Task: estimate the HSE06@PBE result for InAlO3 (space group R3c).
Answer: calculated Eg (direct) 4.032 eV

Q: What does PBE0@PBE give for Zn3MgO4 (space group I-42m) (-1.2% biaxial strain in the (001) plane)?
A: The calculated Eg (direct) is 3.836 eV.
In experiments on Zn3MgO4 (alloy, P63mc), the band gap is 3.83 eV (film, optical absorption).

Task: estimate the PBE0@PBE result for InGaPAs (space group P-4m2) (+1.5% biaxial strain in the (001) plane).
Answer: calculated Eg (direct) 1.738 eV

Task: estimate the HSE06@PBE result for LuF3 (space group P-3m1) (-1.2% uniaxial strain along [0001]).
Answer: calculated Eg (direct) 10.13 eV

Q: What does HSE06@PBE give for an isolated sheet of NbNaCl6 (-3% biaxial strain in its plane)?
A: The calculated Eg (direct) is 3.953 eV.

Task: estimate the r2SCAN+rVV10 result for AlB2N3 (space group P3m1) (remark: doubtful: the gap is so narrow that the bands may be crossed or inverted).
Answer: calculated Eg (direct) 0.469 eV

Q: What does RPBE give for TiSiN2O (space group Cc)?
A: The calculated Eg (direct) is 2.571 eV.

Q: What does GGA-PBEsol give for Sn2NiPtTi2 (space group R3m)?
A: The calculated Eg (direct) is 1.007 eV.

Q: What does GGA-PBEsol give for Ga8P7As (space group F-43m)?
A: The calculated Eg (direct) is 1.253 eV.

Task: estimate the HSE06@PBE result for Ga2Se3 (space group P6_122).
Answer: calculated Eg (direct) 2.080 eV
Experiment gives Ga2Se3 (α, sphalerite, F-43m) a smallest direct gap of 2.1 eV.

Task: estimate the HSE06@PBE result for perovskite TaKO3 (-1.5% uniaxial strain along [110]).
Answer: calculated Eg (direct) 4.492 eV
In the lab, unstrained TaKO3 (Pm-3m) shows a smallest direct gap of 4.15 eV (295 K, spectroscopic ellipsometry).

Task: estimate the HSE06@PBE result for LiPSe2 (space group Cc) (+0.8% biaxial strain in the (100) plane).
Answer: calculated Eg (direct) 1.600 eV

Task: estimate the GGA-PBE result for TiHf2O6 (space group P-3m1).
Answer: calculated Eg (direct) 2.037 eV

Task: estimate the GGA-PBE result for CuAuNa4P2 (space group C2/m) (+3% biaxial strain in the (100) plane, other dimensions held).
Answer: calculated Eg (direct) 0.550 eV

Q: What does HSE06@PBE give for CdZnSSe (space group Pmm2) (+3.6% uniaxial strain along [010])?
A: The calculated Eg (direct) is 1.841 eV.
Experiment gives Cd0.5Zn0.5S0.5Se0.5 (wurtzite, P63mc) a band gap of 2.45 eV (film, 300 K, optical transmission).

Q: What does GGA-PBE give for an isolated sheet of Zr2S2SeTe (remark: doubtful: the gap is so narrow that the bands may be crossed or inverted)?
A: The calculated Eg (direct) is 0.094 eV.

Q: What does LDA give for ZnCd3S2Se2 (space group Cm)?
A: The calculated Eg (direct) is 0.650 eV.

Task: estimate the PBE+D3(BJ) result for Sc2O3 (space group Fdd2).
Answer: calculated Eg (direct) 2.952 eV
As measured, Sc2O3 (Ia-3) has a band gap of 6.0 eV (approximate).

Q: What does GW (G0W0 from PBE) give for SnGeSeTe (space group Pm)?
A: The calculated Eg (direct) is 0.825 eV.

Task: estimate the BLYP result for Hf2ScNaO6 (space group I-42m).
Answer: calculated Eg (direct) 3.077 eV

Q: What does HSE06@PBE give for SnHfCaSrO6 (space group F-43m) (on the lattice of BaCaHfSnO6)?
A: The calculated Eg (direct) is 5.379 eV.

Q: What does HSE give for high quartz (SiO2) (+0.75% uniaxial strain along [1-100])?
A: The calculated Eg (direct) is 7.716 eV.
When unstrained SiO2 (P42/mnm) is measured, the optical gap is 8.75 eV (single crystal, 290 K, optical absorption threshold).

Task: estimate the HSE06@PBE result for double perovskite YNaCs2Cl6 (on the lattice of Cs2NaLaCl6).
Answer: calculated Eg (direct) 6.646 eV

Q: What does GGA-PBE give for InAl2N3 (space group P3m1)?
A: The calculated Eg (direct) is 1.098 eV.

Task: estimate the HSE06@PBE result for CsAlHf2S5O (space group Amm2).
Answer: calculated Eg (direct) 2.387 eV

Q: What does PBE0@PBE give for HfCa4N4 (space group P-1) (+2% biaxial strain in the (100) plane, other dimensions held)?
A: The calculated Eg (direct) is 2.948 eV.

Task: estimate the GGA-PBE result for InLiCl4 (space group R-3m) (at 4 GPa).
Answer: calculated Eg (direct) 2.536 eV

Q: What does r2SCAN+D3(BJ) give for Li4TeO5 (space group P-1) (-1.5% biaxial strain in the (010) plane)?
A: The calculated Eg (direct) is 3.764 eV.

Task: estimate the HSE06@PBE result for MoWO6 (space group P42_12).
Answer: calculated Eg (direct) 2.113 eV

Q: What does r²SCAN give for nitratine (NaNO3) (space group R-3c) (at 8 GPa)?
A: The calculated Eg (direct) is 3.950 eV.

Task: estimate the HSE06@PBE result for Cs2Pb2Cl3Br3 (space group P4mm) (at 1 GPa).
Answer: calculated Eg (direct) 2.612 eV
As measured, CsPbBr1.5Cl1.5 (alloy, Pnma) at ambient pressure has a band gap of 2.72 eV.

Task: estimate the PBE0 result for Na2MgSe2 (space group Ibam).
Answer: calculated Eg (direct) 3.796 eV